Calculated properties

DFT (r2SCAN) predicts that hexagonal barium zinc germanide (BaZnGe) [P6_3/mmc] (+2.4% biaxial strain in the (0001) plane) has a volume of 28 Å³/atom. As measured, unstrained BaZnGe (P63/mmc) has a volume of 27.68 Å³/atom (diffraction).